Measurements on Na2S (Fm-3m) find a volume of 23.39 Å³/atom (diffraction). disodium sulfide (No. 194) was studied in PET-OMAD-S (machine-learned potential), where its volume equals 20 Å³ per atom.
spinel cadmium thiochromite was studied in revTPSS (remark: doubtful: it includes the strain energy of another functional's geometry), where its formation energy equals -0.7 eV per atom.
Within MACE-MPA-0 (machine-learned potential), Li3GaAs2Mo2O14 (P-1) is found to have a volume of 12 Å³ per atom.
Within PET-MAD-S 1.6 (machine-learned potential), Y2GaIn2As (No. 38) is found to have a bulk modulus of 47 GPa.
MgGd3Ni14 (No. 160) was studied in PBE+U, where its net magnetic moment equals 1.0 μB per atom.
As measured, P (orthorhombic A17 black phosphorus, Cmce) at ambient pressure has a highest zone-centre phonon of 467 cm⁻¹ (Raman). elemental phosphorus (No. 64) (pressurized to 0.5 GPa) was studied in PBE+D3(BJ) (remark: without LO-TO splitting), where its highest zone-center phonon frequency equals 461 cm⁻¹.
In experiments on Ge2Sb2SeTe4 (alloy, R-3m), the band gap is 0.59 eV (film, FTIR reflectance and ellipsometry). Within DFT (PBEsol), Ge2Sb2SeTe4 (No. 8) (remark: doubtful: the gap is so narrow that the bands may be crossed or inverted) is found to have a calculated smallest direct gap of 0.075 eV.
La4PdNiO8 (No. 12) was studied in DFT (PBE) (remark: not the ground state), where its density of states within about 0.4 eV of the Fermi level equals 0.156 states/eV per atom, its spin polarisation near the Fermi level equals -10.73 % and its largest spin moment on one atom equals 1.240 μB.
2H delafossite copper(I) gallium oxide was studied in PET-OMat-S (machine-learned potential), where its lowest optical phonon at the zone centre (negative if imaginary) equals 44.71 cm⁻¹.
In the lab, unstrained LaRu3Si2 (P6/mmm) shows a = 5.676, c = 3.558 Å (powder XRD at room temperature). Within DFT (PBEsol), LaRu3Si2 (P6/mmm) (+1% biaxial strain in the (10-10) plane) is found to have a lattice constant c of 3.609 Å, a density of 8.361 g/cm³, a mean distance to the nearest neighbour of 2.556 Å, a shortest distance from La to its first shell of neighbours of 3.217 Å, a longest distance from La to its first shell of neighbours of 3.609 Å and a strain normal to the (10-10) plane of -0.958 %.
Within r2SCAN meta-GGA, Rb2TaNbO6 (Pmm2) (at 20 GPa) is found to have a volume of 12 Å³ per atom.
When SiO2 (P42/mnm) at ambient pressure is measured, the optical gap is 8.75 eV (single crystal, 290 K, optical absorption threshold). Within HSE06@PBE, silicon dioxide (No. 139) (pressurized to 3 GPa) is found to have a calculated smallest direct gap of 7.180 eV.